Computed values

Task: estimate the DFT (r2SCAN) result for Ta$_8$B$_3$C (space group No. 89).
Answer: computed band-gap energy 0.00 eV

Q: What does DFT-PBEsol give for InAlS$_3$ (space group No. 155)?
A: The CBM effective mass is 0.14 m_0.

Q: What does DFT-PBEsol give for HfNi$_2$Si$_2$ (space group No. 139)?
A: The cell length a is 3.711 Å and the c lattice constant is 9.611 Å.

Task: estimate the hybrid DFT (HSE06) result for a sheet of MoWP2Br2 (remark: doubtful).
Answer: E$_{vac}$ − E$_{CBM}$ 2.83 eV

Task: estimate the MACE-MPA-0 (machine-learned potential) result for the (11-20) surface of BaTiNi2Sb2 (space group R3m) (6.4 Å film).
Answer: γ$_{surf}$ 0.87 J/m²

Task: estimate the DFT (r2SCAN) result for ordered CdSe$_{0.5}$Te$_{0.5}$ (space group No. 31).
Answer: computed band-gap energy 0.82 eV

Q: What does SevenNet-l3i5 (machine-learned potential) give for ordered Si$_{0.5}$Ge$_{2.5}$N$_4$ (space group No. 6)?
A: The energy relative to the composition-weighted average of Si$_3$N$_4$ and Ge$_3$N$_4$ in their P63/m forms is 13.87 meV/atom.

Q: What does DFT-PBEsol give for SrCd$_2$PSb (space group No. 156)?
A: The K$_0$ is 50 GPa.

Q: What does rev-vdW-DF2 give for an As substitutional on Se (next to 3 W) in TaWSe$_4$ (space group No. 187) (+0.5% equibiaxial strain parallel to (0001), As doping level 2.78%) (remark: doubtful: the cells may differ in a second way, such as a distortion that only some of them made, so their differences needn't come from the stated change)?
A: The average DOS within approximately ±0.4 eV of the Fermi level is 0.401 states/eV per atom.

Task: estimate the HSE06@PBE result for neutral interstitial O in Ca$_3$PbF$_8$ (space group No. 221) (24 atoms per supercell) (remark: doubtful).
Answer: computed largest gap near E$_F$ 4.242 eV

Q: What does DFT (LDA) give for a two-dimensional crystal of ordered GaTe$_{0.5}$Se$_{0.5}$ (space group No. 164) (2 monolayers)?
A: The computed band-gap energy is 0.96 eV.
Measurements on GaTe0.5Se0.5 (alloy, monoclinic, C2/m) find a band gap of 1.8 eV (nanostructure, photoluminescence).

Q: What does DFT-PBEsol give for an As substitutional on Si in TiTaSi$_2$ (space group No. 71) (biaxially strained by +1% in the ordered crystal's own (010) plane, 1 out of 16) (remark: doubtful: it includes the strain energy of another functional's geometry)?
A: The substitutional energy is 0.24 eV.

Task: estimate the PET-OMat-S (machine-learned potential) result for ordered Ga$_{0.4}$Al$_{0.6}$Sb (space group No. 8).
Answer: formation energy from the elements -0.14 eV per atom

Task: estimate the DFT-PBEsol result for the (110) surface of L10 NiFe (space group P4/mmm) (5.2 Å film).
Answer: average nearest-neighbor distance 2.444 Å, extent of the slab's atomic coordinates along the surface normal 3.470 Å and shortest nearest-neighbor distance 2.431 Å

Q: What does rSCAN give for a two-dimensional crystal of ordered GeSTe$_{0.5}$Se$_{0.5}$?
A: The computed band-gap energy is 0.00 eV.

Task: estimate the DFT (r2SCAN) result for a neutral vacancy on the Mg sublattice in MgHf (space group No. 166) (Hf-rich limit, 32-atom supercell).
Answer: E$_{form}$ 2.08 eV